According to DFT-r2SCAN, a free-standing 2D crystal of Pb<sub>2</sub>SSe (remark: doubtful) has an ionization energy of 4.58 eV.
According to DFT-PBEsol, α-N<sub>2</sub>SZr<sub>2</sub> (+1.2% (11-20) biaxial strain) has an electron effective mass of 0.42 m₀.
According to PET-OMat-S (machine-learned potential), zinc-blende gallium monoarsenide (space group F-43m) (-2.4% (001) biaxial strain, out-of-plane dimension fixed) (remark: without LO-TO splitting) has a maximum zone-center phonon frequency (no LO-TO splitting) of 269 cm⁻¹. As measured, unstrained GaAs (F-43m) has a highest zone-centre phonon of 269 cm⁻¹ (far-infrared ellipsometry).
At the SevenNet-l3i5 (machine-learned potential) level, NaP<sub>2</sub>Sb (space group Fd-3m) shows a V/N of 41.0 Å^3/atom.
According to DFT-PBEsol, Al<sub>2</sub>Ga<sub>3</sub>P<sub>3</sub>Sb<sub>2</sub> (space group R3m) has a V/N of 23.5 Å^3/atom.
At the DFT (LDA) level, MoNbS<sub>2</sub>Se<sub>2</sub> (space group P3m1) (-3.6% (0001) biaxial strain) shows a density of states within about 0.2 eV of the Fermi energy of 0.492 states/eV per atom.
At the PET-OMat-S (machine-learned potential) level, Al<sub>2</sub>RhRu (space group P4/mmm) (at 12 gigapascals) shows a V/N of 12.8 Å^3/atom.
At the PBE+U level, Ge<sub>2</sub>K<sub>2</sub>Mn<sub>2</sub>O<sub>7</sub> (space group P-31m) shows a formation energy per atom of -2.11 eV/atom.
At the optB88-vdW level, SnPbZrTiO6 (space group Imm2) (+2.4% biaxial strain in the (001) plane) shows a hole effective mass m<sub>h</sub>* harmonically averaged over directions of 0.648 m₀.
According to DFT-PBEsol, O<sub>2</sub>PbSr (space group P4/mmm) has a V/N of 17.1 Å^3/atom.
According to DFT-HSE06, a free-standing 2D crystal of As<sub>2</sub>Se<sub>4</sub>Sn (remark: doubtful: the step to a band edge, which was taken from another method's bands, may not hold here) has a CBM depth below vacuum of 5.08 eV.
At the DFT-HSE06 level, SSeSn<sub>2</sub> (space group Pmn2<sub>1</sub>) (uniaxial [001] strain of -0.5%) shows a calculated electronic band gap of 1.13 eV.